Computed values

orthorhombic Mn₂Cs₃GeCl₉ in Amm2 | hybrid DFT (HSE06) | theoretical smallest direct band-gap energy E_g,dir: 2.68 eV
rhombohedral LaRbS₂ in R3̄m | hybrid DFT (HSE06) | theoretical E_g: 3.5 eV [measured: LaRbS2 (R-3m): band gap = 3.84 eV (doped, band edge in photoluminescence excitation)]
hexagonal HgCuLuSe₃ in P6₃mc | DFT (PBE) | mass density: 7.40 g cm⁻³ | signed distance to the hull of all other phases (positive above): 48 meV per atom | E_coh per atom: 3.43 eV/atom
tetragonal Ru₂YB₂ in I4/mmm | PBEsol, quasi-harmonic to first order | average linear thermal expansion coefficient at 300 K (PBEsol): 5.1 ppm/K | average linear thermal expansion coefficient from 300 to 1000 K calculated with PBEsol: 4.9 ppm/K | thermodynamic Gruneisen parameter γ_th from PBEsol at T = 300 K: 0.60 | PBEsol temperature derivative of pressure at constant volume at 300 K: 1.46 MPa/K